When BaSnS2 (space group P2_1/c, monoclinic) is calculated with HSE06+D3, the unit-cell edge length a is 6.023 Å, the cell parameter along the b axis is 11.921 Å, the unit-cell parameter c is 6.162 Å and the angle β between lattice vectors a and c is 97.75 degrees. In experiments on it, a = 6.092, b = 12.162, c = 6.246 Å (monoclinic, P21/c setting, powder XRD, on the paper's own axes).

When Rb2CuCl4 (space group Cmce, orthorhombic) is calculated with r²SCAN, the unit-cell edge length a is 15.664 Å, the cell parameter along the b axis is 7.146 Å and the unit-cell parameter c is 7.149 Å. When Rb2CuCl4 (Cmce) is measured, a = 15.54 Å (295 K, neutron powder diffraction, on the paper's own axes).

We ran SCAN on demicheleite-(I) (BiSI) (space group Pnma, orthorhombic) and found that its unit-cell edge length a is 8.680 Å, its cell parameter along the b axis is 4.167 Å and its unit-cell parameter c is 10.655 Å. As measured, it has a = 8.516, b = 4.176, c = 10.264 Å (powder, 300 K, synchrotron XRD, on the paper's own axes).

When B2 LaAg is calculated with B3LYP, the unit-cell edge length a is 3.897 Å. Experimentally, LaAg (Pm-3m) has a = 3.79 Å (CsCl type).

We ran AM05 on C40 VSi2 (space group P6422) and found that its unit-cell edge length a is 4.511 Å and its unit-cell parameter c is 6.317 Å. In experiments on it, a = 4.6, c = 6.4 Å (hexagonal).

We ran PBE on hauerite (MnS2) (space group Pa-3) and found that its unit-cell edge length a is 5.995 Å. In the lab, it shows a = 6.09 Å (hauerite, pyrite type).

When NaAsSe2 (space group Pbca) is calculated with OFR2, the unit-cell edge length a is 5.779 Å, the cell parameter along the b axis is 23.991 Å and the unit-cell parameter c is 11.769 Å. Experimentally, it has a = 5.83, b = 24.27, c = 11.82 Å (diffraction, on the paper's own axes).

When Cr3C2 (space group Pnma) is calculated with r²SCAN+D3, the unit-cell edge length a is 5.513 Å, the cell parameter along the b axis is 2.786 Å and the unit-cell parameter c is 11.445 Å. In the lab, it shows a = 5.533, b = 2.829, c = 11.472 Å (diffraction, on the paper's own axes).